Simulation summary

- Ti₂NaO₃ (P3̄m1, trigonal), -3.6% strain along [112̄0], no Poisson relaxation: DFT-PBE mean density of states in a window of roughly ±0.2 eV centred on E_F 0.318 states/eV per atom, strain energy 13.21 meV/atom, σ (uniaxial, tension positive) -11.27 GPa
- InYSc₂O₆ (R3, rhombohedral), +1.5% (0001) biaxial strain: GW (G0W0 from PBE) calculated lowest direct band-gap energy E_dir 4.832 eV
- SnMgSSe (R3m, rhombohedral): DFT-PBE volume 23.1 Å³/atom
- PtVSe₄ (C2/m, monoclinic), +2.4% (100) biaxial strain: PBE+D3(BJ) mean density of states in a window of roughly ±0.2 eV centred on E_F 0.430 states/eV per atom, spin polarization near E_F 63.31 %, maximum local spin moment 1.363 Bohr magnetons, strain energy 8.771 meV/atom, average in-plane stress (tensile positive) 2.867 GPa
- Cd2SSe (P63mc): DFT-PBEsol density ρ 5.308 g/cc, average nearest-neighbor distance 2.546 Å, a 4.202 Å, average distance from the Cd site to its 4 nearest neighbors 2.575 Å
- SnHfSe₂Te₂, 2D slab, in-plane ε_xx = ε_yy = -3%: DFT-r2SCAN (remark: doubtful) work function φ 5.28 eV
- Si₄C₃Ge (Amm2, orthorhombic): optB88-vdW calculated band gap E_g 0.00 eV
- Tl₃ClBr₂ (P6̄m2, hexagonal), (0001)-plane biaxial strain: +2.4%, cell clamped out of plane: rSCAN effective mass of electrons 0.31 mₑ
- trimanganese tellurate (R3, rhombohedral): RPBE electronic DOS g(E_F) 0.048 states/eV per atom, spin polarization near E_F -68.34 %, maximum local spin moment 3.966 Bohr magnetons
- AlGa₂YAs₄ (Pm, monoclinic): HSE06@PBE calculated lowest direct band-gap energy E_dir 0.944 eV
- WTiHfN₃ (P3m1, trigonal): DFT-PBE volume 10.4 Å³/atom
- CrZrCN (P4/mmm): PET-OMat-S (machine-learned potential) (remark: not the ground state) bulk elastic modulus 212 GPa
- ordered Ga₀.₅Al₀.₅Sb (P3m1, trigonal): r²SCAN+rVV10 calculated band gap E_g 0.51 eV
- zirconium(IV) selenide, 2D slab, uniaxial ε = -2.4% along the shortest lattice translation: DFT-PBEsol average nearest-neighbor distance 2.662 Å, geometric thickness (center to center of the outermost atoms) 3.190 Å, minimum first-shell distance around Zr 2.662 Å, longest center-to-vertex distance in the Zr coordination polyhedron 2.679 Å, lateral strain ε_lat (in-plane) 0.490 %
- CuAuTe (Cmcm): DFT-PBE (remark: doubtful: it relaxed to a cell whose proportions differ from the given one's by over 8%) mean density of states in a window of roughly ±0.2 eV centred on E_F 0.137 states/eV per atom
- ordered In₀.₅Ga₀.₅N (P4̄m2, tetragonal): PBE+D3 calculated band gap E_g 0.26 eV; vs experiment: In0.5Ga0.5N (alloy, wurtzite, P63mc): band gap 1.75 eV (film, 295 K, optical absorption)
- Pb2SSe, sheet: PBE0@PBE calculated lowest direct band-gap energy E_dir 2.315 eV
- NiMoRu₂ (P2/m, monoclinic): LAK mean density of states in a window of roughly ±0.2 eV centred on E_F 1.028 states/eV per atom, average Fermi velocity 3.098 10⁵ m/s
- InCrF5 (Cmcm): PBE+U calculated gap between occupied and unoccupied bands at the sampled k-points (may overestimate the band gap, reported as 0 below 0.1 eV) 2.08 eV
- GeTi₃O₈ (Cmmm, orthorhombic): MACE-MPA-0 (machine-learned potential) volume 10.4 Å³/atom
- ReWS₂Te₂ (P6̄m2, hexagonal): r²SCAN+D3(BJ) formation energy per atom -0.20 eV/atom
- AlAgSeTe (Cc, monoclinic), -3.6% (001) biaxial strain: DFT-PBE volume 27.5 Å³/atom
- Heusler InCo₂Fe (Fm3̄m, cubic), (001)-plane biaxial strain: +3%, cell clamped out of plane: DFT-PBE (remark: doubtful) mean density of states in a window of roughly ±0.2 eV centred on E_F 0.515 states/eV per atom, spin polarization near E_F -17.96 %
- Bi₃AsSe₃Te₃ (R3m, rhombohedral): PBE+D3(BJ) density ρ 7.547 g/cc, average nearest-neighbor distance 2.935 Å, a 4.178 Å, lattice constant c 57.70 Å, average distance from the As site to its 6 nearest neighbors 2.932 Å
- TaWO4 (Cmmm): DFT-PBE mean density of states in a window of roughly ±0.2 eV centred on E_F 0.428 states/eV per atom
- ordered Cd₀.₅Mg₀.₅WO₄ (P2, monoclinic): DFT-PBE (remark: doubtful) effective mass of electrons 2.42 mₑ
- In2GaAlO6 (P-6m2): HSE06@PBE calculated band gap E_g 3.47 eV
- Ga₂InScO₆ (R3, rhombohedral): HSEsol calculated lowest direct band-gap energy E_dir 4.588 eV
- PdNiCo2Sn4 (P-3m1): SevenNet-l3i5 (machine-learned potential) c44 52.69 GPa, Poisson's ratio ν_H in the Hill approximation 0.409
- stannic sulfide (I4̄2d, tetragonal): PET-MAD-S 1.6 (machine-learned potential) (remark: doubtful: it relaxed to a cell whose proportions differ from the given one's by over 8%) volume 28.2 Å³/atom
- Sn₄Au₄Eu₃ (I4̄3m, cubic): PBE+U maximum local spin moment 6.760 Bohr magnetons
- TaNb2Ru9 (P-3m1), -1.6% biaxial strain in the (10-10) plane: PET-OMat-S (machine-learned potential) strain energy 11.16 meV/atom, average in-plane stress (tensile positive) -7.851 GPa